Calculated properties

In4Ga2Sb3As3 (Cm) by PBE+D3(BJ) -> atomic volume 29.9 A^3/atom
PbGe7 (P3m1), +2% uniaxial strain along [0001] by DFT (PBE) -> atomic volume 26.4 A^3/atom
CaTiCl5 (C2/c) by DFT (PBEsol) -> atomic volume 25.7 A^3/atom
GeTaCSn (P3m1) by DFT (PBEsol) -> atomic volume 18.4 A^3/atom
TaW3Mo2N6 (P3m1), biaxially strained by -1.6% in the (0001) plane by PET-OMat-S (machine-learned potential) -> atomic volume 10.2 A^3/atom
BaScIr6Si4 (P6/mmm) by DFT (PBEsol) -> atomic volume 16.4 A^3/atom
La2ZnTi3O10 (I-4m2), +0.8% biaxial strain in the (110) plane by PET-OMAD-S (machine-learned potential) -> atomic volume 12.3 A^3/atom
Zn3SeTe2 (I-4m2) by Stillinger-Weber (force field) -> atomic volume 26.5 A^3/atom
alpha-lithium aluminate (R-3m) by DFT (PBEsol) -> atomic volume 8.2 A^3/atom; vs experiment: LiAlO2 (P41212): volume 10.52 Å³/atom (diffraction)
boron nitride (P-6m2) by DFT (PBEsol) -> atomic volume 5.8 A^3/atom; vs experiment: BN (F-43m): volume 5.91 Å³/atom (diffraction)
WAl5 (P6322) by DFT (PBE) -> atomic volume 15.5 A^3/atom
AlCl3 (C2/m), -0.75% biaxial strain in the (001) plane by PBE+D3(BJ) -> atomic volume 22.2 A^3/atom; vs experiment: unstrained AlCl3 (C2/m): volume 22.09 Å³/atom (diffraction)